Simulation summary

Ge5SiN8 (F-43m), substitutional Ga on the Ge site (4-fold site), 1 out of 10 by HSE06+D3(BJ) → calculated largest spacing between adjacent energy levels near the Fermi level 2.790 eV, calculated energy of the lowest unoccupied state relative to the highest occupied state 0.000 eV, total spin moment ms of the cell 1 μ_B, maximum local spin moment 0.116 μ_B
MgAl2HfO6 (Imm2) by HSE06@PBE → calculated largest spacing between adjacent energy levels near the Fermi level 5.687 eV, calculated energy of the lowest unoccupied state relative to the highest occupied state 5.687 eV
HfVO4 (P21) by PBE0 (remark: doubtful) → calculated largest spacing between adjacent energy levels near the Fermi level 2.997 eV
TiSnS3Se (P3m1), under +1.6% of biaxial strain in the (0001) plane by HSE06 → calculated largest spacing between adjacent energy levels near the Fermi level 0.776 eV, calculated energy of the lowest unoccupied state relative to the highest occupied state 0.776 eV
InGaMgO4 (R3m), neutral O vacancy (next to 3 In and 1 Mg), 28-atom cell by HSE06@PBE → calculated largest spacing between adjacent energy levels near the Fermi level 1.743 eV, calculated energy of the lowest unoccupied state relative to the highest occupied state 1.743 eV
ZrSi3O8 (P3) by HSE06@PBE → calculated largest spacing between adjacent energy levels near the Fermi level 6.823 eV, calculated energy of the lowest unoccupied state relative to the highest occupied state 6.823 eV
W4SSe7 (P3m1), neutral missing Se atom (site 2 of 7), supercell of 36 atoms by PBE0@PBE (remark: doubtful) → calculated largest spacing between adjacent energy levels near the Fermi level 1.419 eV
InPS4 (I-4), substitutional Si on the In site, 1 out of 5 by PBEsol → calculated largest spacing between adjacent energy levels near the Fermi level 2.083 eV, calculated energy of the lowest unoccupied state relative to the highest occupied state 0.000 eV; vs measured: undoped InPS4 (I-4): band gap = 3.44 eV
In2AlPAs2 (Cm) by BLYP → calculated largest spacing between adjacent energy levels near the Fermi level 0.383 eV, calculated energy of the lowest unoccupied state relative to the highest occupied state 0.383 eV
Li2BeSiO4 (C2221) by WC → calculated largest spacing between adjacent energy levels near the Fermi level 5.695 eV, calculated energy of the lowest unoccupied state relative to the highest occupied state 5.695 eV
ScCu2GaO4 (P-3m1), substitutional Zn on the Ga site, 1 out of 4 by PBEsol → calculated largest spacing between adjacent energy levels near the Fermi level 1.480 eV, calculated energy of the lowest unoccupied state relative to the highest occupied state 0.000 eV
Sr2LaRuO6 (R-3) by HSE06 (remark: not the ground state) → calculated largest spacing between adjacent energy levels near the Fermi level 2.328 eV, calculated energy of the lowest unoccupied state relative to the highest occupied state 2.328 eV, maximum local spin moment 2.213 μ_B
Ga2TeSe, substitutional Cd on the Ga site (next to 1 Ga and 3 Te) in a sheet, 5.56% Cd doping by PBEsol → calculated largest spacing between adjacent energy levels near the Fermi level 1.079 eV, calculated energy of the lowest unoccupied state relative to the highest occupied state 0.000 eV
AlBNP (P3m1), substitutional Ge on the Al site, 1 out of 9 by LDA → calculated largest spacing between adjacent energy levels near the Fermi level 0.795 eV, calculated energy of the lowest unoccupied state relative to the highest occupied state 0.000 eV
InAl2As2P (P3m1), neutral In antisite on the P site, supercell of 54 atoms by LDA (remark: doubtful) → calculated largest spacing between adjacent energy levels near the Fermi level 0.342 eV
LiScS2 (R-3m), substitutional P on the S site, 1 out of 26 by PBEsol (remark: doubtful: the moment doesn't fit the electron count, so bands are partly filled on this k-mesh) → calculated largest spacing between adjacent energy levels near the Fermi level 1.111 eV, calculated energy of the lowest unoccupied state relative to the highest occupied state 0.000 eV
Ga2Se2S (P1) by HSEsol → calculated largest spacing between adjacent energy levels near the Fermi level 1.926 eV, calculated energy of the lowest unoccupied state relative to the highest occupied state 1.926 eV
TlBiS2 (thallium bismuth sulfide) (R-3m), neutral missing S atom, supercell of 28 atoms by WC → calculated largest spacing between adjacent energy levels near the Fermi level 0.602 eV, calculated energy of the lowest unoccupied state relative to the highest occupied state 0.602 eV; vs measured: undoped TlBiS2 (R-3m): band gap = 0.4 eV
MoSSe (P3m1) by r²SCAN → calculated largest spacing between adjacent energy levels near the Fermi level 0.666 eV, calculated energy of the lowest unoccupied state relative to the highest occupied state 0.666 eV; vs measured: MoSSe (P3m1): optical gap = 1.78 eV (film, 1 layer, 0 K, photoluminescence of the neutral exciton)
SiGe (R-3m) by PBE → calculated largest spacing between adjacent energy levels near the Fermi level 0.422 eV, calculated energy of the lowest unoccupied state relative to the highest occupied state 0.422 eV; vs measured: Si0.5Ge0.5 (alloy, amorphous): optical gap = 1.43 eV (film, hydrogenated a-Si,Ge:H, about 50 at.% Ge, magnetron sputtered, Tauc plot)
GeSi3 (P1) by PBE → calculated largest spacing between adjacent energy levels near the Fermi level 0.548 eV, calculated energy of the lowest unoccupied state relative to the highest occupied state 0.548 eV
WMoS2Se2 (P-6m2), substitutional Re on the Mo site, 1 out of 4 by LDA+U → calculated largest spacing between adjacent energy levels near the Fermi level 0.357 eV, calculated energy of the lowest unoccupied state relative to the highest occupied state 0.000 eV; vs measured: WMoS2Se2 (alloy, P63/mmc): optical gap = 1.74 eV (nanostructure, UV-Vis absorbance)
Bi2Sb2SeTe5 (Cm), neutral missing Sb atom (next to 3 Se and 3 Te), supercell of 30 atoms by LDA → calculated largest spacing between adjacent energy levels near the Fermi level 0.481 eV, calculated energy of the lowest unoccupied state relative to the highest occupied state 0.000 eV
Zn2SeTe (P3m1) by PBE → calculated largest spacing between adjacent energy levels near the Fermi level 0.448 eV, calculated energy of the lowest unoccupied state relative to the highest occupied state 0.448 eV; vs measured: ZnSe0.5Te0.5 (alloy, F-43m): band gap = 2.3 eV
TiSiN2O (Cc), neutral missing Si atom, supercell of 30 atoms by LDA → calculated largest spacing between adjacent energy levels near the Fermi level 1.178 eV, calculated energy of the lowest unoccupied state relative to the highest occupied state 0.739 eV
beta-RuP4 (P-1) by HSE06 → calculated largest spacing between adjacent energy levels near the Fermi level 1.924 eV, calculated energy of the lowest unoccupied state relative to the highest occupied state 1.924 eV; vs measured: band gap = 0.64 eV (h, triclinic, powder, 400 to 550 K, thermal gap, twice the resistivity activation energy, resistivity vs temperature)
beta-silicon nitride (P63/m), neutral Li at an interstitial site, supercell of 42 atoms by GFN1-xTB (tight binding) → calculated largest spacing between adjacent energy levels near the Fermi level 3.654 eV, calculated energy of the lowest unoccupied state relative to the highest occupied state 0.000 eV; vs measured: undoped Si3N4 (amorphous): band gap = 5.0 eV (approximate value)
Mg2TeSe (P-4m2) by PBE → calculated largest spacing between adjacent energy levels near the Fermi level 1.942 eV, calculated energy of the lowest unoccupied state relative to the highest occupied state 1.942 eV
AlInGa2S6 (R3), neutral In antisite on the Ga site (site 1 of 2), supercell of 30 atoms by LDA (remark: doubtful) → calculated largest spacing between adjacent energy levels near the Fermi level 1.224 eV, calculated energy of the lowest unoccupied state relative to the highest occupied state 1.224 eV
B2S2Te (I41md), substitutional Sn on the B site, 1 out of 12 by HSE03 → calculated largest spacing between adjacent energy levels near the Fermi level 0.840 eV, calculated energy of the lowest unoccupied state relative to the highest occupied state 0.347 eV, total spin moment ms of the cell 0.999 μ_B, maximum local spin moment 0.197 μ_B
Mg2Zn3O5 (R3m), neutral O vacancy (site 4 of 5), 30-atom cell by PW91 → calculated largest spacing between adjacent energy levels near the Fermi level 1.154 eV, calculated energy of the lowest unoccupied state relative to the highest occupied state 1.154 eV; vs measured: Zn0.6Mg0.4O (alloy, wurtzite, P63mc): optical gap = 4.35 eV (film, 298 K, approximate, excitonic absorption edge, barrier layers, optical transmittance)
Pb2SnI6 (P-3m1), neutral Cu at an interstitial site, supercell of 36 atoms by PBEsol (remark: doubtful: the moment doesn't fit the electron count, so bands are partly filled on this k-mesh) → calculated largest spacing between adjacent energy levels near the Fermi level 1.553 eV, calculated energy of the lowest unoccupied state relative to the highest occupied state 0.000 eV